DFT results

Ir3Rh(100) slab in I4/mmm, thickness t = 3.8 Å / DFT (LDA) / mean density of states in a window of roughly ±0.2 eV centred on E_F 2.005 states/eV per atom
Cd2PI(11-20) slab in P3m1, thickness t = 6.5 Å / DFT-PBEsol / ionisation energy 5.41 eV
ScB2, slab model of the (11-20) surface, approx. thickness 8 Å, Zr instead of the outermost Sc / DFT-r2SCAN / mean density of states in a window of roughly ±0.2 eV centred on E_F 0.431 states/eV per atom
Cs2NaScF6(110) slab in Fm-3m, thickness t = 6.1 Å / rSCAN (remark: doubtful: it includes the strain energy of another functional's geometry) / γ_surf 0.42 J/m2
HfWTi2O8 in Cmm2 / DFT-PBEsol / a-axis length 6.595 angstrom / cell length b 6.705 angstrom / unit-cell parameter c 6.041 angstrom
Bi2Te3 in R-3m, 2D form, 1 layer thick / PBEsol+D3 / calculated band-gap energy 1.03 eV; vs experimental value: Bi2Te3 (rhombohedral tetradymite, R-3m): band gap 0.14 eV (film, 10 layers, 300 K, ARPES)
LaNiBN(001) slab in P4/nmm, thickness t = 7.5 Å / DFT-PBE / average nearest-neighbor distance ⟨d_NN⟩ 1.926 angstrom / distance between the top and bottom atomic planes of the slab 5.076 angstrom / shortest interatomic distance d_min 1.444 angstrom
CaZnO2 in P3m1, neutral Ca antisite on the Zn site (Ca_Zn) (site 2 of 3), 36-atom simulation cell, with respect to the elemental phases / DFT-r2SCAN (remark: doubtful: it includes the strain energy of another functional's geometry) / energy of formation -3.47 eV